At the r2SCAN level, the (11-20) surface of PtSTe (space group P3m1, trigonal) (3.8-Å-thick slab) shows an E_vac − E_VBM of 4.89 eV. According to MACE-MPA-0 (machine-learned potential), MgZnGa4O8 (space group F-43m, cubic) has a Hill-averaged shear modulus GH of 72.30 GPa, a Hill Young's modulus EH of 189.0 GPa, a largest normal-mode wavenumber at the simulation cell's Brillouin-zone center of 651.0 cm^-1, an energy of mixing ΔE_mix (reference states: MgGa2O4 and ZnGa2O4, both in space group Fd-3m) of -1.828 meV/atom, a νH of 0.307 and an isotropic aggregate VP of 6.896 km/s. At the PW91 level, a tin atom occupying an arsenic lattice site (site 3 of 3) in ordered AlP0.4As0.6 (space group Cm, monoclinic) (1/9 substitution) (remark: doubtful: it includes the strain energy of another functional's geometry) shows a ΔE_sub of 2.47 eV. According to PBEsol, hexagonal MoP (remark: doubtful: it includes the strain energy of another functional's geometry) has a formation energy per atom of -0.75 eV/atom. According to r2SCAN, a neutral Na vacancy (14-fold site) in NaPt3B (space group P6/mmm) (30-atom cell) has an average outward displacement of the defect's nearest neighbors of -0.051 Å and a largest atomic shift in the host crystal of 0.439 Å. According to PET-MAD-S 1.6 (machine-learned potential), a neutral nitrogen-site vacancy in Nb2CN (space group P-3m1, trigonal) (in-plane strain: +2% biaxial, plane: (0001), cell size: 36 atoms, μi = μi(pure element)) has a defect formation enthalpy ΔHf of 2.14 eV. According to MACE-MPA-0+D3(BJ) (machine-learned potential), a neutral bismuth-on-antimony antisite in Bi2Sb2Se3Te3 (space group P-1, triclinic) (30-atom supercell, referenced to the pure elements) has a defect formation enthalpy ΔHf of -0.27 eV. At the PBE level, a neutral sulfur-site vacancy in a sheet of TiSSe (supercell of 36 atoms) (remark: doubtful) shows a workfunction of 5.16 eV. According to PBEsol, MgCdZn2Si2O8 (space group C2/m) has a formation energy per atom of -2.12 eV/atom. According to MACE-MPA-0 (machine-learned potential), the (001) surface of Pt2Mo-type VNi2 (space group Immm, orthorhombic) (11.4-Å-thick slab) has a surface energy σ of 2.64 J/m2. According to LDA, a neutral selenium-on-molybdenum antisite in 2H-MoSe2 (space group P6_3/mmc, hexagonal) (supercell of 24 atoms) (remark: doubtful) has a net μ_spin per cell of 0.428 μ_B and a largest atomic spin magnetic moment of 0.095 μ_B. At the rev-vdW-DF2 level, W2Mo2SeTe7 (space group Pm) shows an avg. distance from W to its 6 NNs of 2.695 Å. According to r2SCAN, the (100) surface of AgIn (space group C2/m, monoclinic) (9.6-Å-thick slab) has a N(E) within ~0.2 eV of EF of 0.377 states/eV per atom. At the PBE level, BAlSb2 (space group R3m, rhombohedral) shows a N(E) within ~0.4 eV of EF of 0.075 states/eV per atom. According to SCAN, ordered Na0.5Li0.5S (space group P3m1, trigonal) has a calculated band gap Eg of 1.50 eV. According to revPBE+D3(BJ), the (10-10) surface of wurtzite GaN (space group P63mc) (8.4 Å film) has an electron affinity χ of 3.95 eV. Experiment gives it an electron affinity of 4.06 eV ((10-10) face, scanning tunnelling spectroscopy in vacuum).